First-principles data

Rb2HOBr (P2_1/m), (010)-oriented surface, slab thickness = 6.6 Å
functional: r2SCAN+rVV10
calculated energy band gap: 3.58 eV

Au2Ag3Cu2 (Cmmm)
functional: r2SCAN
calculated energy band gap: 0.00 eV

MnSnSe4 (P2/m), sheet, 1 monolayer
functional: HSE06
remark: doubtful
calculated energy band gap: 0.53 eV

CuNb2Sb3 (P-4m2)
functional: HSE06
calculated energy band gap: 0.00 eV

BaCu2Se2 (Pnma), (010) surface, 8.3 Å film
functional: HSE06
calculated energy band gap: 1.79 eV
experiment: bulk BaCu2Se2 (Pnma): band gap = 1.63 eV (diffuse reflectance)

Ta3MnRu2 (P4/mmm), (110) surface, 6.4 Å film
functional: r2SCAN+rVV10
calculated energy band gap: 0.00 eV

Hf2Ta2C3 (R3m), (11-20)-oriented surface, slab thickness = 8.0 Å
functional: BEEF-vdW
calculated energy band gap: 0.00 eV

V4Cr3 (Cm), (010)-oriented surface, slab thickness = 4.3 Å
functional: HSE06
calculated energy band gap: 0.00 eV